{"formula": "rhombohedral K3RbSeTe", "sg": "R3m", "xc": "WC", "remark": "doubtful: it includes the strain energy of another functional's geometry", "energy of mixing from Rb4SeTe and K4SeTe in the R-3m structure [meV/atom]": 0.207}
{"formula": "Na2CaCl4", "sg": "Cmmm", "xc": "LDA", "theoretical smallest direct gap [eV]": 5.475}
{"formula": "epsilon-FeSi-type nickel monosilicide", "case": "[111] axis strained uniaxially by -1.2%", "xc": "r2SCAN", "remark": "without LO-TO splitting", "highest zone-center phonon frequency [cm⁻¹]": 395, "observed": "NiSi (Pnma): highest zone-centre phonon 398 cm⁻¹ (film, Raman scattering at room temperature)"}
{"formula": "hexagonal WMo5C6", "sg": "P-6m2", "xc": "r2SCAN", "density of states within about 0.4 eV of the Fermi level [states/eV per atom]": 0.203}
{"formula": "monoclinic In2TeSe", "sg": "Cm", "case": "[010] axis strained uniaxially by +2%", "xc": "r2SCAN+D3(BJ)", "lowest optical phonon at the zone centre (negative if imaginary) [cm⁻¹]": 57.97}
{"formula": "orthorhombic Na2TaNbO6", "sg": "Imm2", "xc": "MACE-MPA-0 (machine-learned potential)", "remark": "without LO-TO splitting", "highest zone-center phonon frequency [cm⁻¹]": 927}
{"formula": "orthorhombic TaNb3Ru6", "sg": "Amm2", "xc": "PBEsol", "longitudinal speed of sound in a polycrystal [km/s]": 5.455, "transverse speed of sound in a polycrystal [km/s]": 2.477, "elastic Debye temperature [K]": 334.7}
{"formula": "Ta2O5", "sg": "C2/m", "xc": "MS2", "remark": "doubtful: a label or description may not fit the structure that was computed", "theoretical band gap [eV]": 3.37, "observed": "Ta2O5 (phase not stated): band gap 4.2 eV (300 K)"}